DFT results

crystal  symmetry  functional  remark  result  expt.
Ba2PdAu3Ga4  P-4m2  r²SCAN  -  density of states at the Fermi energy including spin-orbit interaction 0.53 per eV per atom  -
ZnGaAl3  P21/m  r²SCAN  elastically unstable  elastic stiffness C11 97.2 GPa; elastic stiffness C12 57.8 GPa; elastic stiffness C13 70.2 GPa; elastic stiffness C22 99.5 GPa; elastic stiffness C23 60.8 GPa; elastic stiffness C33 120 GPa  -
Ag3Au4In  I4/mmm  r²SCAN  -  avg. Im ε_inter for λ from 800 to 2500 nm 37  -
MnSc3Se6  R3  r²SCAN  -  mean Mn Bader volume 11.7 Å3; mean Sc Bader volume 10.8 Å3; mean Se Bader volume 31.9 Å3  -
Na3LaNd2Te6  C2/m  r²SCAN+rVV10  -  hole effective mass perpendicular to the ab plane 0.67 m₀; mh* (∥ a) 1.0 m₀; m*h,b 1.0 m₀  -
C4H9N3O2  P21/c  r²SCAN+rVV10  -  NN H–N separation 1.02 Å; NN C–H separation 1.09 Å; NN C–O separation 1.25 Å; NN C–N separation 1.33 Å  -
La5Mg4Ga  P4/mmm  r²SCAN  -  La 5d PDOS per atom integrated over occupied states 2.6; band center ε_5d − EF of occupied La states -1.20 eV; La 4f PDOS per atom integrated over occupied states 0.1; band center ε_4f − EF of occupied La states -0.71 eV; Ga 4s PDOS per atom integrated over occupied states 1.2; band center ε_4s − EF of occupied Ga states -5.97 eV  -
Ag4Sb3S8  R-3m  r²SCAN  -  cell volume per atom 22.5 Å3/atom  -
Eu(SO4)Cl  P21/c  r²SCAN  -  magnetic moment at the Eu site 6.06 μ_B; magnetic moment at the Cl site -0.15 μ_B  -
alpha-quartz-type FePO4  P3121  r²SCAN+U  -  bulk modulus B0 26 GPa  bulk modulus 24.2 GPa (high-pressure neutron powder diffraction)
YMgZr2N  P4/mmm  r²SCAN  -  ε2^inter(0.5 eV) 11; ε2^inter(0.75 eV) 22; ε2^inter(1 eV) 25; ε2^inter(1.25 eV) 20; ε2^inter(1.5 eV) 20; ε2^inter(2 eV) 14  -
Y8CAs3Te3  R-3m  r²SCAN+rVV10  -  g(EF) 0.64 per eV per atom  -
PdBr3F  C2/m  r²SCAN  -  plasma energy 3.67 eV; rms Fermi velocity ⟨v_F²⟩^(1/2) 7.43 ×10⁵ m/s; product of resistivity and mean free path 30.4 ×10⁻¹⁶ Ω m²; lowest plasma frequency ωp 1.42 eV; maximum plasma energy ħω_p 6.01 eV; product of resistivity and electron mean free path along the most favourable axis 12.6 ×10⁻¹⁶ Ω m²  -
Ni9ZnSi2  P4/mmm  r²SCAN  -  perceptual lightness L* 85; CIELAB a* (+ red, − green) -1; CIE 1976 b* coordinate 3; CIELAB chroma 3  -
K3Zn2NiF9  P-3m1  r²SCAN+U  -  cell volume per atom 13.1 Å3/atom  -
Ta2NbMo3  P4/mmm  r²SCAN  -  elastic stiffness C11 397 GPa; elastic stiffness C12 157 GPa; elastic stiffness C13 156 GPa; elastic stiffness C33 397 GPa; elastic stiffness C44 59.3 GPa; elastic stiffness C66 60.1 GPa  -